compound  space group  lab value  theory  cell volume per atom [Å³ per atom]
AgGaSn  Cm, no. 8  -  r²SCAN  21
HfNi4Ga3  P4/mmm, no. 123  -  r²SCAN  13
IrPtZnGa  F-43m, no. 216  -  r²SCAN  14
K3Pm2BiSe6  C2/m, no. 12  -  r2SCAN+rVV10  30
Sc3Ir4Si4  Immm  -  r²SCAN  16
Ba2AgIn3Al4  P-4m2, no. 115  -  r²SCAN  26
EuZrF7  P21, no. 4  -  r²SCAN  16
In5GaS6  P21/m, no. 11  -  r²SCAN  25
Ti5Ir4In  P4/mmm, no. 123  -  r²SCAN  16
KYMgBr6  P-31c, no. 163  -  r2SCAN+rVV10  33
C8H9NO6  Pc, no. 7  volume 10.14 Å³/atom (298 K, diffraction)  r2SCAN+rVV10  9
LaCu4AsP2  P4/nmm, no. 129  -  r²SCAN  16
Hf5O2  C2/c, no. 15  -  r²SCAN  16
TlAg2AsS4  I222, no. 23  -  r²SCAN  24
CuNiF2  R-3m  -  r2SCAN+U+rVV10  14
Ti4NbRu  C2/m, no. 12  -  r²SCAN  16
Ag3ZrCl2F6  C2/m  -  r²SCAN  17
ZrZn2Ge  I4/mmm, no. 139  -  r²SCAN  17
CsGeF5  Imma  -  r²SCAN  18
BaSr5Au6  Cmmm, no. 65  -  r²SCAN  28
cupric fluoride  Cmmm, no. 65  CuF2 (P21/c): volume 11.57 Å³/atom (diffraction)  r2SCAN+U  12
TiMoZn2  P4/mmm, no. 123  -  r²SCAN  15
Sc2PdAg  P4/mmm  -  r²SCAN  19
YZrFe2Ge2C  Cm, no. 8  -  r²SCAN  16